Computed values

Compound & Symmetry & System & measured & Functional & Result \\
\hline
C2Cl4S2 & P21/c & - & - & optB88-vdW & theoretical energy band gap 2.7 eV \\
RaCaSe2 & R-3m & - & - & DFT (PBEsol) & average volume per atom 31 Å³/atom \\
Ca2RuNiGe2 & P-4m2 & - & - & AM05 & D(E) averaged from about 0.2 eV below to about 0.2 eV above EF 0.611 states/eV per atom \\
Fe3Ni4Ge & P4/mmm & at 8 GPa & - & PBEsol+DMFT & theoretical energy band gap 0.0 eV \\
Mg4PdAg & P4/mmm & - & - & DFT (PBEsol) & lowest zone-center optical phonon frequency (negative if imaginary) 60.90 cm^-1; ρph(300 K) in the ab plane 5.045 uOhm cm; phonon-limited electrical resistivity ρc at 300 K 5.647 uOhm cm; λep 0.232; electron MFP at 300 K 20.72 nm \\
Ga5N3Sb2 & R3m & - & - & DFT (PBEsol) & D(E) averaged from about 0.2 eV below to about 0.2 eV above EF 0.272 states/eV per atom \\
pyrite-type palladium diselenide & - & (001) in-plane biaxial strain of +1.5% & unstrained PdSe2 (Pbca): volume = 21.20 Å³/atom (diffraction) & PET-OMAD-S (machine-learned potential) & average volume per atom 20 Å³/atom \\
GeSi3 & Pmmn & (001) in-plane biaxial strain of -1.5% & - & MACE-MPA-0 (machine-learned potential) & average volume per atom 21 Å³/atom \\
LaY4Si2O12 & C2/m & - & - & DFT (r2SCAN) & average distance from Y to its 6 nearest neighbors 2.299 Å; average distance from La to its 6 nearest neighbors 2.406 Å \\
NaInSe2 & C2 & - & - & PBEsol on HSE06 bands with spin–orbit coupling & mean mobility of electrons over crystal directions at 300 K 247.2 cm²/(V s) \\
Ir2InPb & P4/mmm & - & - & hybrid DFT (HSE06) & Debye temperature ΘD from the average sound velocity 189.9 K \\
alpha-B & R-3m & at 7.5 GPa & B (phase not stated) at ambient pressure: density = 2.34 g/cm³ (298 K); B (α-rhombohedral, R-3m) at ambient pressure: a = 4.908, c = 12.567 Å (hexagonal axes) & DFT (r2SCAN) & a-axis lattice constant 4.844 Å; cell parameter along the c axis 12.39 Å; crystal density 2.566 g/cm³; mean nearest-neighbour distance 1.706 Å; shortest B nearest-neighbour distance 1.649 Å; longest B bond length in the first coordination shell 1.977 Å \\